Pt17AuAg9 (I4mm); DFT-HSE06; density of states N(E) averaged over approximately EF ± 0.4 eV: 0.693 states/eV per atom
WV2O6 (P42/mnm); OFR2; density of states N(E) averaged over approximately EF ± 0.4 eV: 0.430 states/eV per atom; spin polarisation of the electronic states near the Fermi level: 93.20 %; highest spin magnetic moment among all atomic sites: 1.721 μB; vs experimental value: ordered moment 0.9 μB (for V, neutron powder diffraction)
ordered SnS0.5SeTe0.5 (Imm2); MS1; density of states N(E) averaged over approximately EF ± 0.4 eV: 0.149 states/eV per atom
K2TaRuO6 (Fm-3m); DFT-r2SCAN (remark: not the ground state); density of states N(E) averaged over approximately EF ± 0.4 eV: 0.180 states/eV per atom; spin polarisation of the electronic states near the Fermi level: 43.57 %; highest spin magnetic moment among all atomic sites: 1.822 μB
gadolinium cuprate (I4/mmm); DFT-HSE06; density of states N(E) averaged over approximately EF ± 0.4 eV: 0.087 states/eV per atom; spin polarisation of the electronic states near the Fermi level: 2.89 %; highest spin magnetic moment among all atomic sites: 6.923 μB
iridium dioxide (Pa-3), Se-for-Ir substitution, doped with 25% selenium; DFT-r2SCAN; density of states N(E) averaged over approximately EF ± 0.4 eV: 0.526 states/eV per atom
Cu6BiO8 (Fm-3m), neutral native O interstitial, 30-site supercell; DFT-PBEsol; density of states N(E) averaged over approximately EF ± 0.4 eV: 0.605 states/eV per atom
La2BiO2 (I4/mmm), Hf-for-Bi substitution, doped with 20% hafnium; r2SCAN+SOC; density of states N(E) averaged over approximately EF ± 0.4 eV: 0.227 states/eV per atom
WAl5 (P6_322), Co-for-W substitution, doped with 25% cobalt; DFT-PBEsol; density of states N(E) averaged over approximately EF ± 0.4 eV: 0.333 states/eV per atom
AgAl7 (R-3m), neutral native Al interstitial, 32-site supercell; DFT-PBEsol; density of states N(E) averaged over approximately EF ± 0.4 eV: 0.337 states/eV per atom
Ag3Cu4 (R-3m), Mg-for-Ag substitution (next to 12 Ag), doped with 16.7% magnesium; optB88-vdW; density of states N(E) averaged over approximately EF ± 0.4 eV: 0.287 states/eV per atom
ordered CaIrGe0.5Si0.5 (P4mm), neutral Ir-on-Ge antisite defect, 24-site supercell; DFT-PBEsol; density of states N(E) averaged over approximately EF ± 0.4 eV: 0.486 states/eV per atom
D022 titanium trialuminide, Sb-for-Ti substitution, doped with 11.1% antimony; DFT-PBEsol; density of states N(E) averaged over approximately EF ± 0.4 eV: 0.413 states/eV per atom
MoPt2-type WPt2, Ca-for-Pt substitution, doped with 10% calcium; DFT (LDA); density of states N(E) averaged over approximately EF ± 0.4 eV: 0.656 states/eV per atom
Ba3Ga2Si2 (Immm), neutral Ar interstitial, 35-atom cell; optPBE-vdW; density of states N(E) averaged over approximately EF ± 0.4 eV: 0.456 states/eV per atom
Ca2CoC (I-42d); r2SCAN+SOC; density of states N(E) averaged over approximately EF ± 0.4 eV: 0.586 states/eV per atom
PdAl (P2_13), vanadium-for-Pd substitution, doped with 12.5% vanadium; DFT (LDA); density of states N(E) averaged over approximately EF ± 0.4 eV: 0.394 states/eV per atom; spin polarisation of the electronic states near the Fermi level: 16.40 %; net spin magnetisation per cell: 2.948 μB; highest spin magnetic moment among all atomic sites: 2.168 μB
SrAg2Zn (R-3m), neutral interstitial C atom, 32-site supercell; DFT-r2SCAN; density of states N(E) averaged over approximately EF ± 0.4 eV: 0.426 states/eV per atom
La8As4PSe3 (R-3m), Y-for-La substitution (next to 3 As and 3 Se), 1/16 substitution; DFT-PBEsol; density of states N(E) averaged over approximately EF ± 0.4 eV: 0.349 states/eV per atom
Ti2PdN (R-3m), neutral N vacancy, 28-atom cell; r2SCAN+SOC (remark: doubtful: the average over energy may be far from the value at the Fermi level itself, and can even change the other way); density of states N(E) averaged over approximately EF ± 0.4 eV: 0.714 states/eV per atom
Zr3Zn3N (Fd-3m), Au substituting for Zn (12-fold site), 1 in 12; rev-vdW-DF2; density of states N(E) averaged over approximately EF ± 0.4 eV: 0.671 states/eV per atom
FeCo7Ni2 (P3m1); DFT (LDA); density of states N(E) averaged over approximately EF ± 0.4 eV: 1.209 states/eV per atom; spin polarisation of the electronic states near the Fermi level: -35.07 %; highest spin magnetic moment among all atomic sites: 2.203 μB
PdAu3Al4 (Cc); DFT-r2SCAN; density of states N(E) averaged over approximately EF ± 0.4 eV: 0.186 states/eV per atom
WSn3S4Se4 (R3m); rev-vdW-DF2; density of states N(E) averaged over approximately EF ± 0.4 eV: 0.457 states/eV per atom